We ran r²SCAN+D4 on bismuth platinum gold telluride (Bi2Pt2AuTe4) in Pbca and found that its ΔHf is -0.19 eV/atom.
We ran r²SCAN+rVV10 on CdGeAs2N4 in P2_1 and found that its average volume per atom is 14.8 A^3/atom.
We ran r²SCAN+rVV10 on a neutral Se vacancy defect in potassium aluminum selenide (K4AlSe3) in C2/m (Se-rich) and found that its formation energy E_f is 4.16 eV.
When titanium aluminum nitride (Ti2Al2N) in P-3m1 is calculated with r2SCAN meta-GGA, the average volume per atom is 13.7 A^3/atom.
When sodium aluminum selenide (NaAlSe2) in I4/mcm is calculated with r²SCAN+rVV10, the modulus of rigidity is 16 GPa and the Young's modulus E is 42 GPa.
When a (010)-oriented wurtzite-stannite Cu2ZnGeS4 surface is calculated with r2SCAN meta-GGA, the surface energy σ is 0.28 J m⁻².
We ran r2SCAN meta-GGA on LiSr4CuSe2F6 in P-4m2 and found that its theoretical band-gap energy is 2.45 eV.
When cubic double perovskite Ba2CaOsO6 is calculated with DFT (PBEsol), the maximum magnetic moment on an individual atom is 0.68 μB, the magnetization is 0.00 T, the spin polarization ratio at the Fermi energy (absolute value) is 0.00 % and the energy advantage of parallel spin alignment over the best alternative arrangement is -31 meV per magnetic atom.
When the (100) facet of irarsite (IrAsS) in P2_13 is calculated with r2SCAN meta-GGA, the r2SCAN-calculated energy of nondissociative adsorption of H2 is -0.77 eV.
When Mg3Si2Te6 in P-31c is calculated with r2SCAN meta-GGA, the ΔHf is -0.62 eV/atom.
When NbMoPS2 in Pnma is calculated with r2SCAN meta-GGA, the average volume per atom is 17.9 A^3/atom.
We ran r2SCAN meta-GGA on the (201) surface of Zr2Mo3C5 in Cmcm and found that its surface energy σ is 2.60 J m⁻².
When a (010)-oriented Li2Si4O9 surface in Ccc2 is calculated with band alignment in G0W0 (on r²SCAN's bands), the ionisation potential of the most stable crystal face from one-shot GW is 9.27 eV and the G0W0 electron affinity of the most stable surface is 0.04 eV.
We ran r²SCAN+D4 on a (0001)-oriented GaSeI surface in R3m and found that its surface energy σ is 0.12 J m⁻².
We ran r2SCAN meta-GGA on HfGeO4 in I4_1/a and found that its modulus of rigidity is 104 GPa and its Young's modulus E is 272 GPa.
When the (001) surface of TlLa3Hf5Se3S10 in C2/m is calculated with r2SCAN meta-GGA, the WF is 3.23 eV.
When Ta4AsSe in Pmma is calculated with r²SCAN+rVV10, the ΔHf is -0.49 eV/atom.
When cadmium gallium oxide (CdGa2O4) in Pnma is calculated with HSE06 hybrid DFT, the magnetic moment per atom is 0.00 μB/atom.
In experiments on CrB4 (Immm), the volume is 7.45 Å³/atom (diffraction). We ran r2SCAN meta-GGA on chromium boride (CrB4) in Pnnm and found that its average volume per atom is 7.3 A^3/atom.
When interstitial H in MgZn2Be2Te5 in C2 is calculated with the study of a defect in HSE06 (with r²SCAN's lattice and size correction), the donor level below the CBM (HSE06) is 1.92 eV, the HSE06 acceptor ionisation energy of the defect, measured from the top of the valence band is 0.99 eV, the deepest defect energy level above the VBM or below the CBM, whichever is closer (DFT-HSE06) is 0.99 eV and the HSE06 defect formation energy of interstitial hydrogen in the +1 charge state (Fermi level at the VBM, H2 gas reservoir) is 1.04 eV.
When a (310)-oriented ZrGeO4 surface in I4_1/amd is calculated with r2SCAN meta-GGA, the surface energy σ is 1.17 J m⁻².
When lutetium gallium fluoride (LuGaF6) in R-3 is calculated with r2SCAN meta-GGA, the average volume per atom is 14.5 A^3/atom.
We ran r2SCAN meta-GGA on LaNi2B2C in I4/mmm and found that its average volume per atom is 11.6 A^3/atom.
We ran r2SCAN meta-GGA on Gd2Ge2O7 in P4_12_12 (remark: the magnetic order is undecided) and found that its maximum magnetic moment on an individual atom is 6.85 μB, its magnetization is 0.00 T and its energy advantage of parallel spin alignment over the best alternative arrangement is -2 meV per magnetic atom.